Simulation summary

Calculations on a H interstitial in Y₂O₂Te (space group I4/mmm, tetragonal) with r²SCAN+rVV10, against HSE06's band edges yield a donor level below the CBM of 1.20 eV, an acceptor level above the VBM of 0.46 eV, a depth of the deepest CTL from the closest band edge of 0.46 eV and a formation energy of H_i⁺ at the VBM of 1.33 eV.
When AgSbO3 (Fd-3m) is measured, the band gap is 2.3 eV (powder, spectroscopic ellipsometry). Calculations on AgSbO₃ (space group Pnn2, orthorhombic) with hybrid DFT (HSE06) yield a computed smallest direct band-gap energy Eg,dir of 2.27 eV.
With DFT (r2SCAN), we obtain for a (011̄)-oriented surface of LiBa₂Mg₂Al₅N₈ (space group P1̄, triclinic) (remark: about 1.1 eV more on a face of like energy) an electron affinity χ from a semilocal functional of -0.29 eV and a VBM depth below vacuum (semi-local functional) of 2.34 eV.
Calculations on the (10-11) surface of Ta4N3 (space group R-3m) with DFT (r2SCAN) yield a surface energy σ of 2.69 J m-2.
With DFT (r2SCAN), we obtain for YZrRe₂Os₂ (space group C2/m, monoclinic) a shear modulus of 75 GPa and a modulus of elasticity in tension of 203 GPa.
Calculations on Ra₄In₇AlTe₁₆ (space group Pm, monoclinic) with r²SCAN+rVV10 yield a shear modulus of 11 GPa and a modulus of elasticity in tension of 28 GPa.
Calculations on TaCo₆Be (space group Fm3̄m, cubic) with DFT (r2SCAN) yield a magnetization M of 0.89 μB per atom.
With r²SCAN+rVV10, we obtain for Rb₃Ga₅As₁₄ (space group P23, cubic) a volume of 25.0 Å³ per atom.
Calculations on MgZn₂Te₂Se (space group P3m1, trigonal) with DFT (r2SCAN) yield a computed band gap Eg of 1.98 eV.
Calculations on Lu₃MgAs₃Te (space group P3̄m1, trigonal) with r²SCAN+rVV10 yield a magnetization M of 0.00 μB per atom.
With DFT (r2SCAN), we obtain for Y2Th3Sn3 (space group P63/mcm) an E_form of -0.65 eV atom⁻¹.
Calculations on ZrWGe₄ (space group P6₄22, hexagonal) with DFT (r2SCAN) yield a magnetization M of 0.00 μB per atom.
Calculations on Cs₂Ba₃Mn₂Mo₃O₂₀ (space group I4̄, tetragonal) with DFT (r2SCAN) yield a calculated density of 4.28 g/cc, an energy above the convex hull of competing phases of 28 meV/atom and a cohesive energy of the solid of 5.19 eV atom⁻¹.
Calculations on a (112)-oriented surface of HfPt₅Si (space group P4/mmm, tetragonal) with DFT (r2SCAN) yield a work function of 5.28 eV.
With HSE06+D3, we obtain for Ag₂HgGeSe₃S (space group Cm, monoclinic) a computed band gap Eg of 0.85 eV.
With HSE06+D3, we obtain for NaSr₂I₅ (space group Pbam, orthorhombic) a computed smallest direct band-gap energy Eg,dir of 3.77 eV and a calculated density of 4.91 g/cc.
With DFT (r2SCAN), we obtain for Ba₂MgTe₃ (space group Pnma, orthorhombic) a volume of 38.0 Å³ per atom.
In experiments on BaO (Fm-3m), the cohesive energy is 241 kcal/mol (298 K). In experiments on BaO (halite type, Fm-3m), the density is 6.02 g/cm³. With DFT (r2SCAN), we obtain for BaO (space group P4/nmm, tetragonal) a calculated density of 6.21 g/cc, an energy above the convex hull of competing phases of 110 meV/atom and a cohesive energy of the solid of 5.09 eV atom⁻¹.
Calculations on the (11-2) surface of LiCa7Mg16F48 (space group P1) with DFT (r2SCAN) (remark: may be polar) yield a surface energy σ of 0.66 J m-2.
Calculations on AgCr₂F₇ (space group Pnma, orthorhombic) with DFT (r2SCAN) yield a max. atomic moment of 2.35 μB, a magnetization of 0.00 T and an energy of the lowest non-ferromagnetic order relative to the ferromagnetic state of -9 meV per magnetic atom.
Calculations on KTlZn2(BO3)2 (space group P-1) with DFT (r2SCAN) yield a magnetization M of 0.00 μB per atom.
Calculations on GdSn₂NbV₈O₂₈ (space group P1̄, triclinic) with DFT (r2SCAN) (remark: the magnetic order is undecided) yield a max. atomic moment of 6.85 μB, a magnetization of 0.12 T and an energy of the lowest non-ferromagnetic order relative to the ferromagnetic state of 0.0 meV per magnetic atom.
Calculations on SrLa₇Cr₄Ru₄O₂₄ (space group P1, triclinic) with DFT (r2SCAN) yield a calculated density of 7.05 g/cc, an energy above the convex hull of competing phases of 21 meV/atom, a cohesive energy of the solid of 6.16 eV atom⁻¹ and a total density of states (TDOS) at EF of 0.07 per eV per atom.
Calculations on alpha-HfNI with optB86b-vdW yield a calculated density of 7.42 g/cc and an energy above the convex hull of competing phases of -104 meV/atom.
Calculations on PtHf₈As₄Te₈ (space group R3̄m, rhombohedral) with DFT (r2SCAN) yield an E_form of -0.96 eV atom⁻¹.
With BEEF-vdW, we obtain for MgIr2Si (space group Fm-3m) a calculated density of 13.14 g/cc and a total density of states (TDOS) at EF of 0.28 per eV per atom.
Calculations on Mg₄GeBiI (space group P3̄m1, trigonal) with the single-layer tool (HSE06, on r²SCAN+rVV10's structure) yield a HSE06 energy gap of a single layer in vacuum of 0.87 eV.
With DFT (r2SCAN), we obtain for LaBi10AuTa4O28 (space group P1) a calculated density of 9.18 g/cc, an energy above the convex hull of competing phases of 33 meV/atom and a cohesive energy of the solid of 5.19 eV atom⁻¹.
Calculations on RbGaH₃ (space group P6̄2m, hexagonal) with DFT (r2SCAN) yield an electronic contribution to the dielectric constant from r2SCAN of 2.76.
With DFT (r2SCAN), we obtain for a (101)-oriented surface of BaSrCaH₄F₂ (space group I4mm, tetragonal) a surface energy σ of 0.42 J m-2.
Calculations on KLa₂GdO₄I₂ (space group P4/mmm, tetragonal) with r²SCAN+rVV10 yield a volume of 23.1 Å³ per atom.
In experiments on CdP2 (Pna21), the density is 4.18 g/cm³ (α, single crystal, X-ray). With r²SCAN+rVV10, we obtain for alpha-CdP₂ a calculated density of 4.18 g/cc, an energy above the convex hull of competing phases of -28 meV/atom and a cohesive energy of the solid of 2.98 eV atom⁻¹.